According to DFT-PBEsol, TlScS2 [P63/mmc] has a calculated minimum direct band gap of 1.523 eV. According to SCAN, lutetium orthoniobate [#115] (pressure: 8 GPa) has a calculated minimum direct band gap of 2.250 eV. At the PBE0@PBE level, zinc(II) carbonate [#167] (fixed CdCO3 cell) shows a calculated minimum direct band gap of 5.580 eV. At the rev-vdW-DF2 level, phosphorus(III) iodide [#148] (uniaxially strained by -1% along [1-100]) shows a calculated minimum direct band gap of 1.993 eV. According to DFT-PBEsol, GeSi2N4 [#11] (ε_biax = +2% in the (001) plane) has a calculated minimum direct band gap of 3.834 eV. Experimentally, unstrained AlH3 (R-3c) has an optical gap of 3.72 eV (powder, UV-vis diffuse reflectance absorption edge). According to GW (G0W0@PBE), α-alane (aluminum trihydride) (ε_biax = -1.6% in the (0001) plane) has a calculated minimum direct band gap of 4.438 eV. In experiments on AgInO2 (R-3m), the smallest direct gap is 3.0 eV (3-layer polytype, powder, diffuse reflectance). At the HSE06@PBE level, delafossite silver indium oxide shows a calculated minimum direct band gap of 2.527 eV. According to HSE03, Mg3SSeTe [#156] (pressure: 2 GPa) has a calculated minimum direct band gap of 2.129 eV.